First-principles data

GGA-PBEsol run on SrTi2Pt2 (I4/mmm) finished: formation enthalpy = -0.74 eV per atom
LDA run on calcium osmium ruthenium oxide CaOsRuO₆ (P312, #149), in the SrOsRuO₆ lattice finished: max. atomic spin moment ms = 0.000 μ_B
r2SCAN+D3(BJ) run on zinc-blende GaN (F-43m), -1% biaxial strain in the (110) plane finished: strain energy = 3.083 meV/atom, mean biaxial stress (tension positive) = -4.241 GPa
HSE run on Y-Rh-Pt-Pd compound YRhPtPd (Pmmm, #47) finished: DOS near EF (about ±0.2 eV) = 0.806 states/eV per atom, average vF = 4.157 10⁵ m/s, GH = 67.82 GPa, Hill-averaged Young's modulus = 178.5 GPa, isotropic Poisson ratio (VRH) = 0.316, aggregate compressional wave velocity VP = 4.540 km/s
MACE-MPA-0 (machine-learned potential) run on Zr2GaS4 (P2/m) finished: GH = 24.44 GPa, Hill-averaged Young's modulus = 56.33 GPa, isotropic Poisson ratio (VRH) = 0.152, aggregate compressional wave velocity VP = 3.953 km/s, transverse acoustic velocity vT in polycrystalline form = 2.531 km/s, Debye temperature derived from elastic moduli = 288.4 K
HSE run on barium indium oxide Ba₂In₂O₅ (Ima2, #46), +2% (001) biaxial strain, out-of-plane dimension fixed finished: calculated band gap Eg = 2.07 eV; vs experiment: Ba2In2O5 (Ima2): optical gap = 2.94 eV (at an unstated temperature, by diffuse reflectance spectroscopy, on a polycrystal)
GGA-PBEsol run on Ag₆N₂O₆SeS (R3, #146) (remark: doubtful) finished: static k value = 8.9
r²SCAN run on spinel ZnGa2O4 (Fd-3m), -1.5% uniaxial strain along [111] finished: static k value = 10.4; vs experiment: unstrained ZnGa2O4 (Fd-3m): static permittivity = 11.3 (single crystal, capacitance)